Calculated properties

* C11 Si1 (space group Cm, monoclinic): HSE06 calculated band gap 3.1 eV
* Pd3 Rb2 Se4 (space group Fddd, orthorhombic), +1% axial strain in the [010] direction: HSE06 calculated band gap 1.7 eV
* Ba2 O6 Ti1 Zr1 (space group I4mm, tetragonal), using the Pb2ZrTiO6 cell parameters: mBJ calculated band gap 3.3 eV [expt.: unstrained Ba2 O6 Ti1 Zr1 (alloy, Pm-3m): band gap = 3.3 eV (diffuse reflectance)]
* potassium hexabromotellurate(IV) (K2TeBr6) (space group Fm-3m, cubic), external pressure of 2 GPa: HSE06 calculated band gap 2.3 eV [expt.: K2TeBr6 (P21/c) at ambient pressure: optical gap = 2.17 eV (optical)]
* Ca1 O6 Sr1 Ti2 (space group P4/mmm, tetragonal): HSE03 calculated band gap 3.1 eV
* Co2 Hf1 Ni1 Si4 (space group Pm, monoclinic), using the HfPt2NiSi4 cell parameters: PBEsol calculated band gap 0.0 eV
* Al2 Ga1 In1 Sb4 (space group P-4m2, tetragonal), -2% axial strain in the [110] direction: HSE06@PBE calculated band gap 0.9 eV
* NaLiC2 (space group C2/c): PBE calculated band gap 3.5 eV